First-principles data

PBEsol gives HfAl$_2$SrO$_6$ [P4/mmm, #123] a ρ of 6.902 g/cm^3, a mean nearest-neighbor separation of 1.979 Å, a lattice constant a of 3.682 Å, a cell parameter along the c axis of 7.384 Å and a mean bond length between the Hf site and its 12 nearest neighbours of 2.493 Å.

PBE gives TiYO$_3$ [P6$_3$/mmc, #194] a ρ of 4.751 g/cm^3, a mean nearest-neighbor separation of 2.057 Å, a lattice constant a of 3.510 Å, a cell parameter along the c axis of 12.11 Å and a mean bond length between the Ti site and its 5 nearest neighbours of 2.013 Å.

PBE predicts that HfTaTiO6 [Imm2] has a ρ of 8.943 g/cm^3, a mean nearest-neighbor separation of 2.125 Å, a lattice constant a of 3.546 Å, a b-axis length of 4.993 Å, a cell parameter along the c axis of 10.56 Å and a mean bond length between the Ta site and its 8 nearest neighbours of 2.126 Å.

PBEsol gives ordered Ga$_{1.5}$Al$_{0.5}$Se$_3$ [R3, #146] a ρ of 5.596 g/cm^3, a mean nearest-neighbor separation of 2.522 Å, a lattice constant a of 6.463 Å, a cell parameter along the c axis of 17.47 Å and a mean bond length between the Se site and its 4 nearest neighbours of 2.588 Å.

r2SCAN gives In$_6$Sb$_5$N [P31m, #157] a ρ of 5.872 g/cm^3, a mean nearest-neighbor separation of 2.551 Å, a lattice constant a of 7.675 Å, a cell parameter along the c axis of 7.271 Å and a mean bond length between the Sb site and its 4 nearest neighbours of 2.842 Å.

PBE+D3(BJ) gives NbSTe [P6$_3$mc, #186] a ρ of 6.308 g/cm^3, a mean nearest-neighbor separation of 2.574 Å, a lattice constant a of 3.462 Å, a cell parameter along the c axis of 12.81 Å and a mean bond length between the Nb site and its 6 nearest neighbours of 2.631 Å.

LDA predicts that VSrO$_2$Se [P4/mmm, #123] has a ρ of 5.595 g/cm^3, a mean nearest-neighbor separation of 2.210 Å, a lattice constant a of 3.909 Å, a cell parameter along the c axis of 4.847 Å and a mean bond length between the V site and its 4 nearest neighbours of 1.954 Å.

r2SCAN+D3(BJ) predicts that BiF$_5$ [P6$_3$/mmc, #194] has a ρ of 4.972 g/cm^3, a mean nearest-neighbor separation of 1.976 Å, a cell parameter along the c axis of 6.626 Å and a mean bond length between the Bi site and its 5 nearest neighbours of 1.979 Å. Experiment gives BiF5 (tetragonal, I4/m) a density of 5.4 g/cm³.

r2SCAN gives cubic perovskite CaSnO3 [Pm-3m] a ρ of 5.272 g/cm^3, a mean nearest-neighbor separation of 2.178 Å, a lattice constant a of 4.023 Å and a mean bond length between the Ca site and its 12 nearest neighbours of 2.845 Å. In the lab, CaSnO3 (Pm-3m) shows a = 3.8 Å (diffraction). In the lab, CaSnO3 (perovskite type, Pnma) shows a density of 5.572 g/cm³ (X-ray cell volume).

PBEsol predicts that PbInLi$_2$ [Fm$\bar{3}$m, #225] has a ρ of 6.927 g/cm^3, a mean nearest-neighbor separation of 2.968 Å, a lattice constant a of 6.855 Å and a mean bond length between the In site and its 8 nearest neighbours of 2.968 Å.

PBE gives Y$_2$PTe$_2$Se [P$\bar{3}$m1, #164] a ρ of 5.805 g/cm^3, a mean nearest-neighbor separation of 2.877 Å, a lattice constant a of 3.996 Å, a cell parameter along the c axis of 11.23 Å and a mean bond length between the Se site and its 6 nearest neighbours of 2.837 Å.

PBEsol predicts that Ba2ZrTiO6 [P4/mmm] has a ρ of 6.204 g/cm^3, a mean nearest-neighbor separation of 2.173 Å, a lattice constant a of 4.097 Å, a cell parameter along the c axis of 8.129 Å and a mean distance between the Ba site and its first-shell neighbors of 2.879 Å.

LDA gives A15-type V$_3$Ge (-4.5% (001) biaxial strain) a ρ of 7.729 g/cm^3, a mean nearest-neighbor separation of 2.285 Å, a distance from germanium to the closest atom in its first coordination shell of 2.522 Å, a maximum first-shell Ge–neighbour separation r$_{max}$ of 2.654 Å and a (001) out-of-plane strain of 4.629 %.

rev-vdW-DF2 predicts that ReSnSe$_4$ [P2/m, #10] has a ρ of 7.395 g/cm^3, a mean nearest-neighbor separation of 2.556 Å, a lattice constant a of 5.574 Å, a b-axis length of 3.631 Å, a cell parameter along the c axis of 6.898 Å and a ∠(a, c) of the conventional cell of 92.87 deg.

PBE gives AlGa$_5$P$_6$ [P3m1, #156] a ρ of 3.724 g/cm^3, a mean nearest-neighbor separation of 2.383 Å, a lattice constant a of 3.894 Å, a cell parameter along the c axis of 19.06 Å and a mean bond length between the P site and its 4 nearest neighbours of 2.384 Å.

PBE gives ordered MgGe$_{0.5}$Si$_{0.5}$O$_3$ [R3, #146] a ρ of 4.266 g/cm^3, a mean nearest-neighbor separation of 1.867 Å, a lattice constant a of 4.901 Å, a cell parameter along the c axis of 13.77 Å and a mean bond length between the Mg site and its 3 nearest neighbours of 2.026 Å.